Computed values

PET-OMat-S (machine-learned potential) predicts that tetragonal F2 O1 Sb2 Sr2 Ti2 in I4/mmm, no. 139 ((001) in-plane biaxial strain of +2.25%) has a volume per atom of 20.4 Å3/atom.
DFT-HSE06 gives orthorhombic C1 N4 Si2 in Aea2, no. 41 ((010) in-plane biaxial strain of -1.5%) a volume per atom of 12.9 Å3/atom.
PET-OMat-S (machine-learned potential) predicts that WMoIr2Co4 in Amm2 has a volume per atom of 12.8 Å3/atom.
In the lab, Y3Al5O12 (Ia-3d) shows a volume of 10.80 Å³/atom (293 K, diffraction). DFT-PBEsol predicts that YAG (Y3Al5O12) in Ia-3d has a volume per atom of 10.8 Å3/atom.
Experiment gives F6 Ga1 K3 (Fm-3m) a volume of 16.26 Å³/atom (diffraction). PET-MAD-S 1.6+D3(BJ) (machine-learned potential) gives tetragonal F6 Ga1 K3 in I4/m, no. 87 a volume per atom of 15.8 Å3/atom.
rVV10 predicts that monoclinic C₅H₄N₂Se₂ in P2₁/m, no. 11 (P = 1 GPa) has a volume per atom of 11.5 Å3/atom.
rVV10 gives monoclinic S1 Sc4 Se1 Te4 in Cm, no. 8 a volume per atom of 28.2 Å3/atom.
DFT-r2SCAN predicts that cubic Ga3 Pu1 in Pm3̄m, no. 221 has a volume per atom of 19.0 Å3/atom.
In the lab, unstrained Ga1 Rh1 (Pm-3m) shows a volume of 13.55 Å³/atom (diffraction). DFT-PBEsol gives cubic Ga1 Rh1 in P2₁3, no. 198 ((001) in-plane biaxial strain of -1%) a volume per atom of 13.7 Å3/atom.
DFT-PBEsol gives hexagonal Al2 Nb1 Ni4 Sc1 in P6̄m2, no. 187 a volume per atom of 13.7 Å3/atom.
vdW-DF2 predicts that hexagonal Co1 Mo1 Ru1 in P6₃/mmc, no. 194 (+1.5% [11̄00] uniaxial strain) has a volume per atom of 14.3 Å3/atom.
In experiments on unstrained ZnTa2O6 (Pbcn), the volume is 11.32 Å³/atom (diffraction). PET-MAD-S 1.6 (machine-learned potential) predicts that ZnTa2O6 in C2 (+2.4% biaxial strain in the (001) plane) has a volume per atom of 12.7 Å3/atom.
DFT-PBEsol gives tetragonal Cu1 Li2 P1 S4 in I4̄2m, no. 121 a volume per atom of 18.2 Å3/atom.
PET-OMat-S (machine-learned potential) predicts that rhombohedral As2 Ga5 N3 in R3m, no. 160 has a volume per atom of 16.0 Å3/atom.
DFT-r2SCAN predicts that Hf₂CSe MAX phase ((0001) in-plane biaxial strain of +2.4%) has a volume per atom of 16.3 Å3/atom.
DFT-r2SCAN gives orthorhombic In2 Mg1 Si1 Sn2 in Ibam, no. 72 a volume per atom of 25.5 Å3/atom.